First-principles data

compound	space group	system	observed	theory	remark	result
cubic TiNi2Sn	Fm-3m	-	-	r2SCAN	-	density of states within about 0.2 eV of the Fermi level 0.614 states/eV per atom; mean Fermi velocity 3.316 10⁵ m/s
tetragonal V2MoAu(110)	P4/mmm	film 6.6 angstroms in thickness	-	PBEsol	-	surface energy 2.28 J/m2
Sr2CaTaO6	P21/c	Ba substituting for Ca, 1 in 4	-	r2SCAN	-	lattice constant a 5.845 Å; lattice constant b 6.034 Å; lattice constant c 10.16 Å; mean distance from the doped site to its 6 nearest neighbours 2.510 Å; change in volume per atom 2.518 %
monoclinic BaSbSe2F	P21/c	-	-	HSE06+D3	doubtful: differences from other cells or methods may come from unequal k-meshes, smearings or other settings	mean electron mass 0.40 m_e
trigonal ordered In0.5Al0.5As0.25Sb0.75(11-20)	P3m1	film 4.4 angstroms in thickness	-	PBEsol	-	electron affinity 3.76 eV
orthorhombic Nb4Pt(100)	Fmmm	film 6.9 angstroms in thickness	-	r2SCAN	-	calculated band gap 0.00 eV
monoclinic Au3GaSn	P21/m	-	-	PET-MAD-S 1.6 (machine-learned potential)	doubtful: it relaxed to a cell whose proportions differ from the given one's by over 8%	volume 20.2 Å³/atom
BSe	-	neutral B-on-Se antisite in a sheet, 36-atom supercell	-	r2SCAN	-	calculated widest gap near the Fermi level 1.928 eV; calculated gap between filled and empty levels 0.000 eV
NaScGe2O6	C2/c	-	a = 10.171, b = 9.155, c = 5.572 Å (single crystal, 293 K, single-crystal X-ray diffraction, on the paper's own axes)	HSE06	-	lattice constant a 10.26 Å; lattice constant b 9.173 Å; lattice constant c 5.617 Å; density 4.089 g/cm³; mean distance to the nearest neighbour 1.834 Å; β of the conventional cell 108.1 °
tetragonal BaCuAs	I41md	-	-	OFR2	doubtful: it includes the strain energy of another functional's geometry	energy of formation -0.81 eV/atom
orthorhombic TiNi2CuAl2(010)	Amm2	film 4.2 angstroms in thickness	-	LDA	doubtful: it includes the strain energy of another functional's geometry	surface energy 1.88 J/m2
orthorhombic NbW3S6Se2	Imm2	Sb replacing Se, substituted fraction x = 1/4	-	rVV10	-	substitution energy 2.00 eV
HfSn2GeO8	P-4m2	-	-	HSE06	-	calculated widest gap near the Fermi level 3.348 eV; calculated gap between filled and empty levels 3.348 eV
monoclinic In5Sn6(110)	C2/m	film 16.2 angstroms in thickness	-	LDA	doubtful: it includes the strain energy of another functional's geometry	surface energy 0.48 J/m2
Ti2SiGe3	C222	-	-	r2SCAN	-	lattice constant a 4.973 Å; lattice constant b 8.515 Å; lattice constant c 8.701 Å
trigonal RuTlTeO6	P312	-	-	PBEsol	-	density of states within about 0.2 eV of the Fermi level 0.335 states/eV per atom; spin polarisation near the Fermi level -37.85 %; shear modulus (Hill average) 31.78 GPa; Young's modulus (Hill average) 76.61 GPa; elastic constant C11 202.5 GPa; elastic constant C12 90.61 GPa